[r²SCAN] barium silver antimonide BaAgSb (P6̄m2, hexagonal): volume = 32.1 Å³/atom [lab value: BaAgSb (P63/mmc): volume = 30.99 Å³/atom (diffraction)]
[r²SCAN] CoMn2NbO6 (R3): volume = 10.8 Å³/atom